First-principles data

- monoclinic TaNbO5 (Pm), nitrogen-for-oxygen substitution (N_O) (site 5 of 5), 1 in 20: PBE total spin moment ms of the cell 1.001 μ_B, maximum atom-resolved spin moment 0.461 μ_B
- trigonal Ga4Se3S (P3m1), mercury-for-gallium substitution (Hg_Ga) (site 1 of 4), 1 in 16: PET-OMat-S+D3(BJ) (machine-learned potential) substitution energy E_sub 1.2 eV
- tetragonal B2SbP (P-4m2): PBE+D3(BJ) computed bandgap energy 0.6 eV
- Sn5Ge3Si2 (Cm): r2SCAN lattice parameter along the a axis 7.433 Å, b 4.294 Å, cell length c 17.84 Å
- LiI (P63mc): PBE lattice parameter along the a axis 4.575 Å, cell length c 7.414 Å [experimental value: LiI (P63mc): a = 4.514, c = 7.311 Å (film, X-ray diffraction)]
- Hf3Mo2WC3N3 (P31m): PBE average DOS within approximately ±0.4 eV of the Fermi level 0.368 states/eV per atom
- monoclinic AlGa3P2As2 (Pm): PET-OMAD-S (machine-learned potential) bulk modulus B0 72 GPa
- trigonal InAl2P2As (P3m1), selenium-for-arsenic substitution (Se_As), 1 in 9: LDA (remark: doubtful: it includes the strain energy of another functional's geometry) substitution energy E_sub 0.2 eV
- trigonal GeSi2 (P3m1), phosphorus-for-silicon substitution (P_Si) (next to 4 Si), 1 in 16: r2SCAN (remark: doubtful: the moment doesn't fit the electron count, so bands are partly filled on this k-mesh) total spin moment ms of the cell 0.558 μ_B, maximum atom-resolved spin moment 0.036 μ_B
- rhombohedral Ba4HgCdSn2 (R-3m), (10-10) surface plane, 3.5 Å film: r²SCAN+rVV10 surface energy γ 0.6 J m-2
- CdSnAs2 (R-3m), (11-20) surface, 4.0 Å film: PBEsol IP 5.1 eV
- Ga6Te2SeS3, ultrathin sheet: PBEsol (remark: doubtful: the cell and its end members may not have kept one structure) alloy formation energy referenced to the corresponding Ga2TeS and Ga2SeS sheets -2.546 meV per atom
- trigonal S (P3_121), antimony on a lattice site (Sb_S), 1 in 27: r²SCANh computed E_LUMO − E_HOMO 1.883 eV, total spin moment ms of the cell 1 μ_B, maximum atom-resolved spin moment 0.354 μ_B
- tetragonal AgCu (P4/nmm), (001) surface plane, 21.5 Å film: LDA average DOS within approximately ±0.2 eV of the Fermi level 0.294 states/eV per atom
- monoclinic Sb4Se3TeS2 (Cm): r²SCAN+D4 directional harmonic mean hole mass ⟨1/mh*⟩⁻¹ 0.334 m0
- rhombohedral ZnGaPS (R3m), neutral gallium-site vacancy (V_Ga), 28-atom cell: PBEsol+D3(BJ) (remark: doubtful: the moment doesn't fit the electron count, so bands are partly filled on this k-mesh) total spin moment ms of the cell 1.36 μ_B, maximum atom-resolved spin moment 0.133 μ_B